Calculated properties

[PET-MAD, harmonic, on a structure that the potential relaxed and DFT didn't] BaCu4N2 (R-3m, rhombohedral): lowest optical phonon at Γ (negative if imaginary) by a learned potential = 44 cm⁻¹, highest phonon at Γ without the LO shift by a learned potential = 618 cm⁻¹, lowest phonon among the waves that double the cell (negative if imaginary) by a learned potential = -42 cm⁻¹, most imaginary phonon (negative, or 0 if there is none) by a learned potential = -42 cm⁻¹, top of the phonon spectrum by a learned potential = 618 cm⁻¹
[G0W0@r²SCAN, before the exciton] CaYMgNbO6 (P2_1, monoclinic): computed band gap by G0W0, before the exciton = 6.10 eV
[r²SCAN+rVV10] Pd5As3 (Imm2): density = 9.56 g/cm³, energy above competing phases = 35 meV/atom, cohesive energy = 4.27 eV/atom, states at Fermi level = 0.30 per eV per atom
[r²SCAN+rVV10] Ag2BeSnSe4 (I-4, tetragonal): bulk modulus = 59 GPa
[DFT (r2SCAN)] CoTi2WN5 (C2/m, monoclinic) (remark: the magnetic order is undecided): largest atomic moment = 1.26 μB, magnetisation = 0.00 T, size of the spin polarisation at Fermi level = 0.00 %, lead of parallel spins over the best other order = -2 meV per magnetic atom
[DFT (r2SCAN)] MoN (P6_3/mmc, hexagonal): shear modulus = 225 GPa, Young's modulus = 563 GPa [expt.: MoN (P63mc): shear modulus = 190 GPa (ultrasonic sound velocities)]
[r²SCAN+rVV10] AgHf2Se4 (Fd-3m): density = 7.61 g/cm³, energy above competing phases = 142 meV/atom, cohesive energy = 5.09 eV/atom, states at Fermi level = 0.50 per eV per atom
[hybrid DFT (HSE06)] LaNdAcMnPO3Te (R-3m, rhombohedral): energy of formation = -2.59 eV per atom